Calculated properties

LAK gives a neutral vacancy on the K sublattice in K2HCl in R-3m (supercell size: 28 atoms) a theoretical widest gap near the Fermi level of 4.164 eV and a theoretical gap between filled and empty levels of 0.000 eV. SCAN gives a neutral native Ba interstitial in Ba2As2Se5 in P21 (supercell size: 36 atoms) a theoretical widest gap near the Fermi level of 1.009 eV and a theoretical gap between filled and empty levels of 0.000 eV. As measured, undoped Ba2As2Se5 (monoclinic Ba2As2Se5 type, P21) has a band gap of 1.45 eV (powder, diffuse reflectance). LDA predicts that substitutional Ga on the Cd site (site 2 of 3) in Cd3Zn3S4Se2 in P3m1 (1 out of 9) has a theoretical widest gap near the Fermi level of 0.977 eV and a theoretical gap between filled and empty levels of 0.000 eV. GGA-PBEsol gives substitutional O on the N site (next to 2 In and 4 Sc) in ordered Sc0.5In0.5N in C2/m (1 out of 16) a theoretical widest gap near the Fermi level of 1.516 eV and a theoretical gap between filled and empty levels of 0.000 eV. HSEsol predicts that cubic CsI has a theoretical widest gap near the Fermi level of 4.521 eV and a theoretical gap between filled and empty levels of 4.521 eV. Experimentally, it has a band gap of 6.4 eV (host lattice of activated phosphor). HSE gives Mg2Zn2SiGeS8 in C2/m a theoretical widest gap near the Fermi level of 0.943 eV and a theoretical gap between filled and empty levels of 0.943 eV. GGA-PBE gives substitutional P on the Se site in LuTlSe2 in R-3m (with 12.5% phosphorus) a theoretical widest gap near the Fermi level of 0.824 eV and a theoretical gap between filled and empty levels of 0.000 eV. PBE+D3(BJ) gives N substituting for C in 2H-SiC in P63mc (1 in 18) a theoretical widest gap near the Fermi level of 2.349 eV and a theoretical gap between filled and empty levels of 0.000 eV. Measurements on undoped SiC (2H, P63mc) find a band gap of 3.2 eV. vdW-DF-C09 predicts that MgCr2S4 in Fd-3m has a theoretical widest gap near the Fermi level of 0.853 eV and a theoretical gap between filled and empty levels of 0.853 eV. PBE+D3(BJ) gives Br substituting for Se in 2H-WSSe in P63mc (1 in 8) a theoretical widest gap near the Fermi level of 0.488 eV and a theoretical gap between filled and empty levels of 0.000 eV. As measured, WSSe (P3m1) has an optical gap of 1.89 eV (film, 1 layer, 4 K, reflectance contrast and photoluminescence). HSE predicts that cubic SrZrO3 in Pm-3m has a theoretical widest gap near the Fermi level of 4.834 eV and a theoretical gap between filled and empty levels of 4.834 eV. HSE06@PBE gives Zn5S3Se2 in Cm a theoretical widest gap near the Fermi level of 2.433 eV and a theoretical gap between filled and empty levels of 2.433 eV. PBE0@PBE predicts that neutral antisite Al on the Ga sublattice in ordered Ga0.5Al1.5O3 in R3 (supercell size: 40 atoms) has a theoretical widest gap near the Fermi level of 7.898 eV and a theoretical gap between filled and empty levels of 7.898 eV. When Ga0.5Al1.5O3 (alloy, R-3c) is measured, the band gap is 7.88 eV (film, XPS energy-loss onset). mBJ predicts that InAl2Sb3 in Cm has a theoretical widest gap near the Fermi level of 1.407 eV and a theoretical gap between filled and empty levels of 1.407 eV. AM05+U gives SrPbTi2O6 in P4mm a theoretical widest gap near the Fermi level of 1.853 eV and a theoretical gap between filled and empty levels of 1.853 eV. As measured, Pb0.5Sr0.5TiO3 (alloy) has an optical gap of 3.55 eV (film). r²SCAN+rVV10 gives α-CsCl in Pm-3m a theoretical widest gap near the Fermi level of 5.811 eV and a theoretical gap between filled and empty levels of 5.811 eV. Experiment gives it a band gap of 8.3 eV. HSE gives neutral antisite Se on the S sublattice (site 3 of 3) in Pb3S2Se in P-1 (supercell size: 36 atoms) a theoretical widest gap near the Fermi level of 0.851 eV and a theoretical gap between filled and empty levels of 0.851 eV. SCAN gives a neutral As vacancy (next to 3 Al and 1 Ga) in GaAl4As5 in I-4 (30-atom cell) a theoretical widest gap near the Fermi level of 0.893 eV and a theoretical gap between filled and empty levels of 0.000 eV. HSE06@PBE predicts that substitutional Ga on the Cd site in CdPtF6 in R-3 (1 out of 4) has a theoretical widest gap near the Fermi level of 2.432 eV, a theoretical gap between filled and empty levels of 2.432 eV and a largest spin moment on one atom of 0.722 μB. HSE06+D3(BJ)-ATM predicts that substitutional Bi on the Ca site in CsCaCl3 in Cmmm (at a (110) biaxial strain of -1.5% (ordered structure's axes), site fraction 1/6) has a theoretical widest gap near the Fermi level of 3.058 eV, a theoretical gap between filled and empty levels of 1.791 eV, a net spin moment of the cell of 1 μB and a largest spin moment on one atom of 0.296 μB. r²SCAN+rVV10 predicts that a neutral C vacancy in rhombohedral graphite (C) in R-3m (under -0.75% of biaxial strain in the (0001) plane, 32-atom cell) (remark: doubtful: the moment doesn't fit the electron count, so bands are partly filled on this k-mesh) has a theoretical widest gap near the Fermi level of 0.351 eV and a theoretical gap between filled and empty levels of 0.000 eV. Experiment gives undoped C (phase not stated) a band gap of 5.48 eV (0 K, indirect). r²SCAN0 predicts that ordered Cd0.5Mg0.5Te in P3m1 has a theoretical widest gap near the Fermi level of 3.123 eV and a theoretical gap between filled and empty levels of 3.123 eV. optB88-vdW gives substitutional In on the Si site in wurtzite Si0.5Ge0.5 in P63mc (with 5.56% indium) a theoretical widest gap near the Fermi level of 0.283 eV and a theoretical gap between filled and empty levels of 0.000 eV. Experimentally, Si0.5Ge0.5 (alloy, amorphous) has an optical gap of 1.43 eV (film, hydrogenated a-Si,Ge:H, about 50 at.% Ge, magnetron sputtered, Tauc plot). revPBE predicts that substitutional Ta on the Hf site (site 2 of 2) in Hf2GeSiO8 in I-4 (1 out of 4) has a theoretical widest gap near the Fermi level of 3.141 eV and a theoretical gap between filled and empty levels of 0.673 eV.